| crystal | symmetry | system | experiment | theory | remark | volume [Å³ per atom] |
|---|---|---|---|---|---|---|
| MnB | I4₁/amd | - | MnB (Pnma): volume = 8.59 Å³/atom (300 K, diffraction) | PBEsol | - | 8 |
| CuPtCo₂O₄ | P2/m | SL with (m, n) = (1, 1) | - | vdW-DF3-opt2 | - | 10 |
| LiCu₄In | F4̄3m | - | - | PET-MAD-S 1.6 (machine-learned potential) | - | 14 |
| body-centered cubic Ag | - | - | Ag (Fm-3m): volume = 17.05 Å³/atom (293 K, diffraction) | rSCAN | - | 17 |
| Co₂HfSiGe | I4mm | SL with (m, n) = (3, 3) | - | r2SCAN | - | 14 |
| AgAu | Pmma | SL with (m, n) = (1, 1) | - | HSE06 | - | 18 |
| LaYOs₄ | Pmma | SL with (m, n) = (2, 2) | - | HSE06 | - | 18 |
| ZrTiO4 | Pmn21 | 2 + 2 superlattice | - | HSE06 | - | 13 |
| Co₆NiPt | P4/mmm | SL with (m, n) = (1, 1) | - | PBEsol | - | 11 |
| HfVRuNi | P4mm | - | - | PBEsol | - | 14 |
| 1T-TiS2 | P-3m1 | - | volume = 19.14 Å³/atom (diffraction) | rVV10 | - | 20 |
| Ga₄Se₄TeS | Imm2 | SL with (m, n) = (1, 1) | - | HSE06 | - | 29 |
| W₂IrRh | Pmma | SL with (m, n) = (1, 1) | - | AM05 | - | 14 |
| Zr4CuAs | P4/mcc | - | - | r2SCAN | - | 20 |
| delafossite CuGaO₂ | R3̄m | - | volume = 11.32 Å³/atom (diffraction) | r2SCAN | - | 11 |
| BaCaHg2Ge2 | P-6m2 | 2 + 2 superlattice | - | PBEsol | - | 26 |
| Sc₂IrNi | Fm3̄m | - | - | PBEsol | - | 16 |
| PdNiGe | P4/nmm | - | - | r2SCAN | - | 14 |
| SnPbTe2 | P-3m1 | 1 + 1 superlattice | - | LDA | - | 32 |
| PdPbSe | Pca21 | - | - | PBEsol | - | 22 |
| Rb₄CuAgP₂ | C2/m | SL with (m, n) = (1, 1) | - | PBEsol | - | 29 |
| Sr2La2CoRh | Amm2 | 1 + 1 superlattice | - | PBEsol | - | 30 |
| PbGe₃C | Imm2 | - | - | r2SCAN | - | 20 |
| VSn | P6/mmm | - | - | r2SCAN | - | 20 |
| CaLaTeSe | P4/mmm | SL with (m, n) = (1, 1) | - | HSE06 | - | 31 |
| AuSn₂ | Fm3̄m | - | AuSn2 (Pbca): volume = 23.88 Å³/atom (diffraction) | PBEsol | - | 25 |
| SrTiO₃ | Amm2 | - | SrTiO3 (Pm-3m): volume = 11.85 Å³/atom (diffraction) | r2SCAN | doubtful | 12 |
| Mn₂Cu₅Ni₅ | Pmm2 | SL with (m, n) = (1, 1) | - | MACE-MPA-0 (machine-learned potential) | not the ground state | 12 |
| ZrNb₂Cd | P4₂/mmc | - | - | r²SCAN+D3(BJ)-ATM | - | 19 |
| Ba₂AgAuIn | Pmmn | SL with (m, n) = (2, 2) | - | PBEsol | - | 30 |
| Zr₄SeS | C2/m | - | - | HSE06 | - | 21 |
| CoZnGe | Amm2 | - | - | r2SCAN | - | 14 |